DFT results

CaCl2 (Fm-3m), +1.12% shear strain between [110] and [001]
functional: GW (G0W0 from PBE)
theoretical electronic band gap: 7.58 eV
lab value: unstrained CaCl2 (Pnnm): band gap 10.5 eV (single crystal, XPS and quantum yield)

macedonite (PbTiO3)
functional: GW (G0W0 from PBE)
theoretical electronic band gap: 3.48 eV

MoPBr (P-6m2), at 1.5 GPa
functional: DFT-LDA
theoretical electronic band gap: 0.00 eV

SnGe3Te4 (C2/m)
functional: r2SCAN meta-GGA
theoretical electronic band gap: 0.20 eV

Mg4CdZnO6 (P-3m1), +1% uniaxial strain along [11-20]
functional: DFT-LDA
theoretical electronic band gap: 2.00 eV

B1 AlN, at 3 GPa
functional: PBE0+D3(BJ)
theoretical electronic band gap: 6.92 eV
lab value: AlN (hexagonal) at ambient pressure: band gap 6.2 eV (300 K, direct)

AgIn2 (C2/m)
functional: DFT (PBE)
theoretical electronic band gap: 0.00 eV
lab value: AgIn2 (C16, I4/mcm): band gap 0 eV (a metal, no gap)

Ga3Ge (C2/m)
functional: DFT-LDA
theoretical electronic band gap: 0.00 eV

PbCdSSe (Pmm2), on the lattice of HgCdSSe
functional: DFT (PBEsol)
theoretical electronic band gap: 0.24 eV

La2ScYO6 (P4/mmm)
functional: r²SCAN+rVV10
theoretical electronic band gap: 2.22 eV

InGaS3 (Cm), +1.5% biaxial strain in the (010) plane, other dimensions held
functional: DFT-LDA
theoretical electronic band gap: 0.77 eV
lab value: unstrained InGaS3 (P61): band gap 2.73 eV (imaging spectroscopic ellipsometry)

TiV4Si3 (I4/mcm), -1.2% biaxial strain in the (001) plane
functional: DFT-LDA
theoretical electronic band gap: 0.00 eV

TiSnS4 (I-4m2), at 3 GPa
functional: HSE06 hybrid DFT
theoretical electronic band gap: 1.22 eV

SnSSe, two-dimensional crystal
functional: HSEsol
theoretical electronic band gap: 0.75 eV

MgCdZn2Se4 (Cm)
functional: PW91
theoretical electronic band gap: 1.27 eV

KLaSi4 (Pmmm), +3% biaxial strain in the (100) plane
functional: RPBE+D3
theoretical electronic band gap: 0.00 eV

ordered MoS0.25Se1.75 (Pm), -2.4% uniaxial strain along [100]
functional: HSE06@PBE
theoretical electronic band gap: 1.19 eV

ordered W0.5Mo0.5N (P3m1)
functional: rSCAN
theoretical electronic band gap: 0.00 eV

Ba3GeO5 (I4/mcm), +0.5% biaxial strain in the (001) plane
functional: DFT (PBE)
theoretical electronic band gap: 2.84 eV

GaBAs2 (P-4m2)
functional: GW (G0W0 from PBEsol)
theoretical electronic band gap: 1.04 eV

TiRhPdSn (F-43m), at 15 GPa
functional: PBE+SOC
theoretical electronic band gap: 0.00 eV

ordered MoS1.5Se0.5 (P3m1), +2.4% shear strain between [11-20] and [0001]
functional: GW (G0W0 from PBE)
theoretical electronic band gap: 1.12 eV
lab value: MoS1.5Se0.5 (alloy, P63/mmc): optical gap 1.79 eV (1 layer, photoluminescence)

rhombohedral LaFeO3 (R-3c), no spin
functional: DFT-LDA
theoretical electronic band gap: 0.00 eV

ordered LiTa0.5Nb0.5O3 (R-3), +4.5% biaxial strain in the (0001) plane
functional: PBE0@PBE
theoretical electronic band gap: 5.23 eV

zincblende CdTe (F-43m), +1.2% uniaxial strain along [111]
functional: DFT-LDA
theoretical electronic band gap: 0.36 eV
lab value: unstrained CdTe (β, F-43m): band gap 1.44 eV (300 K)

In3Al2GaSe4Te2, two-dimensional crystal, +3% uniaxial strain along a shortest lattice vector
functional: PBE0@PBE
theoretical electronic band gap: 2.89 eV

ordered In0.5Al0.5Se0.5Te0.5 (P3m1), +1.6% biaxial strain in the (0001) plane
functional: GW (G0W0 from PBE)
theoretical electronic band gap: 0.83 eV

ordered Sc0.5Ga0.5N (R-3m)
functional: B3LYP
theoretical electronic band gap: 3.11 eV

MnPtCo2Ni4 (Pmm2), on the lattice of MnFeCo2Ni4
functional: AM05
theoretical electronic band gap: 0.00 eV

Ge2BiSb3Te8 (Cm), at 1.5 GPa
functional: HSE03
theoretical electronic band gap: 0.00 eV

ordered RuCl1.5Br1.5 (Pm)
functional: r2SCAN meta-GGA
theoretical electronic band gap: 0.00 eV

orthorhombic ZnSiN2 (Pna21)
functional: PBE0@PBE
theoretical electronic band gap: 5.37 eV